r²SCAN+rVV10 predicts that spinel MgSc2Se4 [Fd-3m] has an average volume per atom of 24.7 Å³/atom.
r2SCAN meta-GGA predicts that the (211) surface of Zr5TaSi4 [P4/m] has a WF of 3.83 eV.
r2SCAN meta-GGA gives CoFeGeTi [F-43m] an average volume per atom of 12.2 Å³/atom.
r²SCAN+U+rVV10 gives GaMoO4 [I41md] an average volume per atom of 10.5 Å³/atom.
G0W0 with spin-orbit coupling gives double perovskite tricalcium tungstate a calculated E_gap of 5.24 eV. Experiment gives it a band gap of 3.6 eV (powder, diffuse reflectance).
r²SCAN+U predicts that FeNd3O6 [Cmc21] (remark: 4f moments left out) has a maximum local magnetic moment of 3.74 μB, a magnetization of 0.39 T and an energy by which FM order is favored over the best competing order of 1 meV per magnetic atom.
r²SCAN+rVV10 predicts that Cu3Te2Se [Imm2] has a magnetization M of 0.00 μB per atom.
r2SCAN meta-GGA gives a (211) slab of Fe11Rh5 [P4/mmm] a γ_surf of 2.54 J m⁻².
RPBE gives Nb3Te [Pm-3n] a DFT-RPBE ΔΔE_ads(H − N) of 1.14 eV.
r²SCAN+rVV10 predicts that tetraphosphorus octaoxide (P4O8) [C2/c] has an average volume per atom of 13.2 Å³/atom.
DFT (PBEsol) predicts that BNb5Si3 [P63/mcm] has an average volume per atom of 14.5 Å³/atom.
r²SCAN+rVV10 gives AlO6Y3 [Cmc21] a bulk modulus B_0 of 157 GPa.
r2SCAN meta-GGA predicts that Cu3SbSe4 [I-42m] has a ρ_calc of 5.75 g/cc, a formation energy ΔE_cp relative to the most competing phases of -7 meV per atom and a Fermi-level density of states of 0.25 per eV per atom. In experiments on it, the density is 6 g/cm³ (298 K, pycnometric).
r2SCAN meta-GGA predicts that V7Ge [Im-3m] has an average volume per atom of 13.2 Å³/atom.
r²SCAN+U gives Cr2LiO16P5 [Pc] an average volume per atom of 12.7 Å³/atom.
r2SCAN meta-GGA gives a neutral N monovacancy (VN) in Hf3HgN [Cmcm] a change in net magnetic moment per vacancy of 0.00 μB.
HSE06+D3 gives DyKTe2 [R-3m] a ρ_calc of 5.73 g/cc and a formation energy ΔE_cp relative to the most competing phases of -129 meV per atom.
r2SCAN meta-GGA gives orthorhombic scandium tungstate a magnetization M of 0.00 μB per atom.
r2SCAN meta-GGA gives a (121) slab of Ni2O4Zn [I41/a] a γ_surf of 1.42 J m⁻².
r2SCAN meta-GGA predicts that a (310) slab of CrPb15Te16 [Im-3m] has a γ_surf of 0.25 J m⁻².
r2SCAN meta-GGA gives AlIr2O6 [P321] an average volume per atom of 9.9 Å³/atom.
HSE06 hybrid DFT gives wurtzite-stannite Cu2CdGeS4 [Pmn21] a calculated E_gap of 1.68 eV. Experiment gives it a band gap of 2.05 eV (orthorhombic).
r2SCAN meta-GGA predicts that Nb2VC2 [R-3m] has a ρ_calc of 7.21 g/cc, a formation energy ΔE_cp relative to the most competing phases of 89 meV per atom, a cohesive energy per atom of 7.11 eV/atom and a Fermi-level density of states of 0.38 per eV per atom.
r2SCAN meta-GGA predicts that AlPtU [P-62m] (face: (0 0 1)) has a minimum surface energy among terminations of the (001) plane of 1.60 J m⁻² and a Φ_(001) (most stable termination) of 3.10 eV.